DFT results

Compound, Space group, System, Functional, Cell volume per atom [Å^3/atom], lab value
LiLuF4, P21/c, -, r²SCAN, 11, -
SiS2 (silicon disulfide), No. 122, -, r²SCAN, 45, SiS2 (Ibam): volume = 24.96 Å³/atom (diffraction)
Pd5BH4, No. 87, -, r²SCAN, 9, -
LuErTe2, No. 166, -, GGA-PBEsol, 27, -
YCl2 (yttrium dichloride), No. 194, -, GGA-PBEsol, 26, -
SrCN2 (strontium cyanamide), No. 58, -, HSEsol, 16, "SrCN2 (R-3m): volume = 17.12 Å³/atom (293 K, diffraction)"
Ir3SnRh4CuBi4Te3Se8, No. 146, -, r2SCAN+rVV10, 21, -
CuY3H4, No. 123, -, MS2, 14, -
NbSe2 (niobium diselenide), No. 166, -, r2SCAN+D4, 23, NbSe2 (P-6m2): volume = 22.24 Å³/atom (diffraction)
SrPtH3, C2/c, -, r2SCAN+rVV10, 13, -
Nb2TcS, P21/m, no spin, r²SCAN, 17, -
B2Te2O9, No. 48, -, HSE, 14, -
Fe3Ge2O8, No. 64, -, r2SCAN+U, 11, Fe3Ge2O8 (P21/c): volume = 11.06 Å³/atom (diffraction)
NbTi2CN2, No. 160, -, r²SCAN, 10, -
SrPbCu4O4, P2/c, -, r2SCAN+U, 15, -
Na3Li2Cu3Ti4O12, C2/m, -, r2SCANh, 11, -
MgAs2O6, No. 162, -, HSE, 10, -
TlGa4Al3I16, P1, -, r²SCAN, 42, -
Heusler AlHfCu2, -, -, GGA-PBEsol, 14, -
PtPdSe3, No. 13, -, r2SCAN+rVV10, 23, -
Nb2Ta6O13F11, No. 12, -, GGA-PBEsol, 15, -
Bi2In3Sb4S12Cl3, C2/m, -, r2SCAN+rVV10, 23, -
HfSn2S4, C2/m, -, r2SCAN+rVV10, 27, -
MgSc4B4N3, No. 164, -, r²SCAN, 11, -
CrMn3O4, No. 65, -, r2SCAN+U, 11, -
GaNi, No. 191, -, GGA-PBEsol, 14, GaNi (Pm-3m): volume = 12.02 Å³/atom (diffraction)
Ni11O12, No. 151, -, r2SCAN+U, 9, -
Al4SiO8, No. 216, -, r²SCAN, 9, -
BiSr4SbTe, No. 24, -, r2SCAN+rVV10, 36, -
SnNiLi2O4, No. 91, -, r2SCAN+U, 10, -
Bi2BaK2, No. 166, -, HSE06+D3, 37, -
Ta2O3Cl3, No. 65, -, HSE, 25, -